First-principles data

At the DFT (r2SCAN) level, PbSi3C2Ge2 [P3m1, trigonal] (under 15 GPa) shows a density of states within about 0.2 eV of the Fermi energy of 0.181 states/eV per atom. At the DFT (PBE) level, PtRuTaTi [Pmmm, orthorhombic] shows a density of states within about 0.2 eV of the Fermi energy of 1.008 states/eV per atom and an average Fermi velocity of 4.177 10⁵ m/s. According to DFT (PBE), Sr2RuTiO6 [I4/m] has a density of states within about 0.2 eV of the Fermi energy of 0.244 states/eV per atom, a degree of spin polarisation around EF of -82.68 % and a highest spin moment of any atom of 1.063 μ_B. According to DFT (r2SCAN), Al3Cu2Ag [Fmm2, orthorhombic] (biaxially strained by -0.8% in the (001) plane) has a density of states within about 0.2 eV of the Fermi energy of 0.284 states/eV per atom, a ΔE vs. the undeformed cell of 0.956 meV/atom and an average in-plane stress (σxx + σyy)/2 (tensile > 0) of -1.312 GPa. At the WC level, PbCdH4 [P4/mmm] (at 2 GPa) shows a density of states within about 0.2 eV of the Fermi energy of 0.124 states/eV per atom. At the DFT (PBEsol) level, CuRu [P-6m2, hexagonal] shows a density of states within about 0.2 eV of the Fermi energy of 1.228 states/eV per atom and an average Fermi velocity of 3.709 10⁵ m/s. At the DFT (PBEsol) level, nickel monosilicide [Pmmn, orthorhombic] shows a density of states within about 0.2 eV of the Fermi energy of 0.274 states/eV per atom and an average Fermi velocity of 5.909 10⁵ m/s. According to DFT (PBEsol), cubic barium ruthenium trioxide (remark: doubtful) has a density of states within about 0.2 eV of the Fermi energy of 0.689 states/eV per atom and a highest spin moment of any atom of 0.820 μ_B. According to DFT (LDA), NiCoFe [I4mm, tetragonal] has a density of states within about 0.2 eV of the Fermi energy of 1.260 states/eV per atom, an average Fermi velocity of 2.437 10⁵ m/s, a degree of spin polarisation around EF of -64.97 % and a highest spin moment of any atom of 2.459 μ_B. According to r2SCAN+rVV10, Mo3LiSe6 [P-3m1, trigonal] has a density of states within about 0.2 eV of the Fermi energy of 0.537 states/eV per atom. At the DFT (LDA) level, GaCo4Ge3 [R3, rhombohedral] (biaxially strained by +2% in the (11-20) plane) shows a density of states within about 0.2 eV of the Fermi energy of 0.859 states/eV per atom, a degree of spin polarisation around EF of -26.14 % and a highest spin moment of any atom of 0.188 μ_B. At the DFT (r2SCAN) level, Mo2W [C2/m, monoclinic] shows a density of states within about 0.2 eV of the Fermi energy of 0.488 states/eV per atom. According to DFT (PBEsol), MoWSi4 [C2/m, monoclinic] (+3% [001] uniaxial strain) has a density of states within about 0.2 eV of the Fermi energy of 0.101 states/eV per atom, a ΔE vs. the undeformed cell of 13.45 meV/atom and a uniaxial stress (tension positive) of 10.70 GPa. According to DFT (PBE), PdSn4 [Ccce] (-0.75% biaxial strain in the (100) plane) (remark: doubtful) has a density of states within about 0.2 eV of the Fermi energy of 0.339 states/eV per atom. At the DFT (r2SCAN) level, AuPd [R-3m, rhombohedral] (+2.4% [1-100] uniaxial strain) (remark: doubtful: the average over energy may be far from the value at the Fermi level itself, and can even change the other way) shows a density of states within about 0.2 eV of the Fermi energy of 0.594 states/eV per atom. At the DFT (r2SCAN) level, NbScCS [R3m, rhombohedral] (-2.4% strain along [0001], no Poisson relaxation) shows a density of states within about 0.2 eV of the Fermi energy of 0.271 states/eV per atom, an average Fermi velocity of 3.488 10⁵ m/s, a ΔE vs. the undeformed cell of 8.166 meV/atom and a uniaxial stress (tension positive) of -7.294 GPa. At the WC level, HfZrN2 [P4/mmm] shows a density of states within about 0.2 eV of the Fermi energy of 0.301 states/eV per atom and an average Fermi velocity of 10.39 10⁵ m/s. At the DFT (PBEsol) level, AuAgZn2 [Fm-3m] shows a density of states within about 0.2 eV of the Fermi energy of 0.246 states/eV per atom and an average Fermi velocity of 14.03 10⁵ m/s. At the DFT (PBEsol) level, EuCaTi2O6 [P4/mmm] (remark: doubtful) shows a density of states within about 0.2 eV of the Fermi energy of 0.593 states/eV per atom and a degree of spin polarisation around EF of 71.09 %. At the DFT (LDA) level, HfC [Fm-3m] (on the lattice of TiC) shows a density of states within about 0.2 eV of the Fermi energy of 0.128 states/eV per atom. At the DFT (PBE) level, Nb2Se3 [P21/m] (-1.5% biaxial strain in the (001) plane) shows a density of states within about 0.2 eV of the Fermi energy of 0.473 states/eV per atom, a ΔE vs. the undeformed cell of 3.992 meV/atom and an average in-plane stress (σxx + σyy)/2 (tensile > 0) of -1.964 GPa. According to DFT (PBEsol), Mn2IrFe [Fm-3m, cubic] (+1% [001] uniaxial strain) has a density of states within about 0.2 eV of the Fermi energy of 0.955 states/eV per atom, an average Fermi velocity of 2.940 10⁵ m/s, a degree of spin polarisation around EF of 80.55 % and a highest spin moment of any atom of 2.696 μ_B. At the DFT (PBEsol) level, a nanosheet of MoSnNb2S8 (εxx = +3.2%, other strain components zero, x ∥ shortest lattice vector) shows a density of states within about 0.2 eV of the Fermi energy of 0.435 states/eV per atom, a ΔE vs. the undeformed cell of 8.160 meV/atom and a 2D uniaxial stress σ (positive in tension) of 2.373 N/m. According to DFT (r2SCAN), hexagonal titanium diboride has a density of states within about 0.2 eV of the Fermi energy of 0.135 states/eV per atom, a modulus of rigidity (Hill average) of 267.4 GPa, a Hill-averaged Young's modulus of 597.5 GPa, an elastic stiffness coefficient c11 of 678.5 GPa, an elastic stiffness coefficient c12 of 66.53 GPa and an elastic stiffness coefficient c13 of 101.3 GPa. Experiment gives it a shear modulus of 262.6 GPa (single crystal, 300 K, rectangular parallelepiped resonance), a Young's modulus of 530 GPa (hexagonal), a C11 of 654.4 GPa (single crystal, 300 K), a C12 of 56.5 GPa (single crystal, 300 K, rectangular parallelepiped resonance) and a C13 of 99 GPa (hexagonal). At the DFT (PBE) level, NiCoGeSi [P21, monoclinic] (biaxially strained by -2% in the (001) plane) shows a density of states within about 0.2 eV of the Fermi energy of 0.423 states/eV per atom. At the PBEsol+D3(BJ) level, GeSiCSn [Pmm2] (at 5 GPa) shows a density of states within about 0.2 eV of the Fermi energy of 0.257 states/eV per atom and an average Fermi velocity of 8.599 10⁵ m/s. At the DFT (r2SCAN) level, Pb2SnSr [P4/mmm, tetragonal] (under 0.5 GPa) (remark: doubtful) shows a density of states within about 0.2 eV of the Fermi energy of 0.376 states/eV per atom and an average Fermi velocity of 5.000 10⁵ m/s. According to DFT (PBEsol), Re2AgAl [P4/mmm] has a density of states within about 0.2 eV of the Fermi energy of 0.853 states/eV per atom and an average Fermi velocity of 4.362 10⁵ m/s. At the DFT (LDA) level, CrMoN2 [P-3m1] (+0.5% biaxial strain in the (10-10) plane) (remark: doubtful) shows a density of states within about 0.2 eV of the Fermi energy of 0.687 states/eV per atom and an average Fermi velocity of 4.318 10⁵ m/s. At the DFT (PBE) level, NbZr2HfSi4 [Pmmm, orthorhombic] shows a density of states within about 0.2 eV of the Fermi energy of 0.496 states/eV per atom. According to LAK, PtNi [P-6m2, hexagonal] has a density of states within about 0.2 eV of the Fermi energy of 0.844 states/eV per atom, an average Fermi velocity of 3.863 10⁵ m/s, a degree of spin polarisation around EF of -64.97 % and a highest spin moment of any atom of 1.014 μ_B. As measured, Ni0.5Pt0.5 (alloy, Fm-3m) has an ordered moment of 0.28 μB (for Ni, magnetic diffuse neutron scattering). According to PBE+SOC, CdNa2Si [F-43m, cubic] (remark: doubtful) has a density of states within about 0.2 eV of the Fermi energy of 0.062 states/eV per atom.